DFT results

Within r2SCAN, Cd$_{2}$AsI [#187] (at 1 GPa) is found to have a volume of 27 Å³ per atom. Al$_{5}$InN$_{6}$ [#157] (-3% biaxial strain in the (0001) plane) was studied in PBE, where its strain normal to the (0001) plane equals 1.599 %. CrVO4 [Cmmm] was studied in PBE (remark: doubtful: it includes the strain energy of another functional's geometry), where its formation energy equals -2.1 eV per atom. Within PBE, Ti$_{6}$BSi$_{2}$ [#189] is found to have a lattice constant a of 6.789 Å, a lattice constant c of 3.316 Å, a density of 4.444 g/cm³ and a mean distance to the nearest neighbour of 2.503 Å. In experiments on it, a = 6.803, c = 3.337 Å (polycrystal, 295 K, X-ray diffraction). AgBiF$_{4}$ [#65] was studied in PBEsol, where its volume equals 18 Å³ per atom. ordered In$_{0.75}$Ga$_{0.25}$N [#6] was studied in CHGNet 0.3.0+D3(BJ) (machine-learned potential), where its volume equals 15 Å³ per atom. Within revPBE+D3(BJ), ordered Sn$_{0.5}$Ge$_{0.25}$Si$_{0.25}$ [#25] (-0.75% biaxial strain in the (100) plane) is found to have a density of states within about 0.2 eV of the Fermi level of 0.050 states/eV per atom. Hf2NiCu [Amm2] (+1.6% biaxial strain in the (010) plane) was studied in PBE (remark: doubtful: the average over energy may be far from the value at the Fermi level itself, and can even change the other way), where its density of states within about 0.2 eV of the Fermi level equals 0.983 states/eV per atom. ZrTiO2 [P-6] was studied in SevenNet-l3i5 (machine-learned potential), where its volume equals 12 Å³ per atom. Within PBE, Cd2STe [P-4m2] (+1.5% biaxial strain in the (110) plane) is found to have a strain normal to the (110) plane of -2.022 %. TaSi$_{3}$C$_{4}$ [#6] was studied in PBEsol, where its mean distance from the Ta site to its 2 nearest neighbours equals 2.125 Å. Within r2SCAN, tetragonal SrSnO$_{3}$ (+1.5% biaxial strain in the (100) plane) is found to have a mean electron effective mass of 0.30 electron masses. Within PBE, Y$_{3}$GaN$_{4}$ [#156] (at 8 GPa) is found to have a lattice constant a of 3.815 Å, a lattice constant c of 9.719 Å, a density of 5.320 g/cm³ and a mean distance to the nearest neighbour of 2.164 Å. ReSSe [#160] was studied in PBE+D3(BJ), where its formation energy equals -0.3 eV per atom. Al$_{3}$P$_{2}$As [#9] was studied in PBE, where its hole mass (harmonic mean over directions) equals 0.316 m_e. Within PBE0@PBE, h-BN [#194] (remark: doubtful: the step to a band edge, which was taken from another method's bands, may not hold here) is found to have a calculated band gap of 5.5 eV. Experiment gives BN (P63/mmc) a band gap of 6.4 eV (hexagonal, approximate). TiTaCo$_{8}$Cu$_{2}$ [#160] was studied in vdW-DF-C09, where its density of states within about 0.4 eV of the Fermi level equals 1.276 states/eV per atom, its spin polarisation near the Fermi level equals -45.60 % and its largest spin moment on one atom equals 0.885 μB. Within PBE, ordered Sn$_{0.5}$Si$_{0.5}$P [#156] (remark: without LO-TO splitting) is found to have a highest zone-center phonon frequency of 502 cm⁻¹. ordered Ta$_{0.5}$Nb$_{0.5}$As [#6] was studied in PBEsol, where its formation energy equals 0.0 eV per atom. ordered HgS$_{0.25}$Se$_{0.5}$Te$_{0.25}$ [#156] (on the lattice of Cd4SSe2Te) was studied in SevenNet-0 (machine-learned potential), where its lowest optical phonon at the zone centre (negative if imaginary) equals 12.10 cm⁻¹. Within PET-OMat-S (machine-learned potential), CrMoB8 [C2/m] (+3% biaxial strain in the (010) plane) is found to have an energy relative to the unstrained cell of 30.50 meV/atom and a mean in-plane stress, positive in tension of 19.32 GPa. WSnSe$_{4}$ [#156] was studied in rVV10, where its formation energy equals -0.2 eV per atom. Within MACE-MPA-0 (machine-learned potential), ordered Hf$_{0.5}$Ti$_{0.5}$GeSi [#5] is found to have a volume of 16 Å³ per atom. CuGe$_{2}$Zn$_{3}$O$_{6}$ [#99] (at 3 GPa) was studied in LDA (remark: doubtful), where its density of states within about 0.4 eV of the Fermi level equals 0.160 states/eV per atom. yavapaiite-type BaMoP$_{2}$O$_{8}$ (+1.6% biaxial strain in the (001) plane) was studied in LDA (remark: doubtful), where its density of states within about 0.4 eV of the Fermi level equals 0.260 states/eV per atom and its spin polarisation near the Fermi level equals 88.33 %. ZrNbO$_{4}$ [#115] (+1.5% biaxial strain in the (001) plane) was studied in revTPSS (remark: doubtful: the average over energy may be far from the value at the Fermi level itself, and can even change the other way), where its density of states within about 0.2 eV of the Fermi level equals 0.634 states/eV per atom. ScVGa$_{2}$ [#47] was studied in SCAN (remark: doubtful: it includes the strain energy of another functional's geometry), where its formation energy equals -0.4 eV per atom. Within PBEsol, half-Heusler HfNiSi (+3% biaxial strain in the (001) plane, other dimensions held) (remark: doubtful) is found to have a mean electronic relative permittivity of 20.17 and a long-wavelength refractive index (mean over directions) of 4.491. Within PBEsol, ordered GaP$_{0.4}$As$_{0.6}$ [#8] (+3% uniaxial strain along [100]) is found to have a hole mass (harmonic mean over directions) of 0.118 m_e, an energy relative to the unstrained cell of 7.796 meV/atom and a uniaxial stress, positive in tension of 3.946 GPa. K$_{2}$TiCl$_{4}$Br$_{2}$ [#44] was studied in PBEsol, where its volume equals 27 Å³ per atom. Within RPBE, ordered Cs$_{0.75}$Rb$_{0.25}$Cl [#65] (+2% biaxial strain in the (001) plane) is found to have a calculated band gap of 5.0 eV. ordered In$_{0.5}$Al$_{0.5}$P$_{0.5}$As$_{0.5}$ [#156] (+3% uniaxial strain along [11-20]) was studied in PBE, where its energy relative to the unstrained cell equals 5.904 meV/atom and its uniaxial stress, positive in tension equals 2.515 GPa.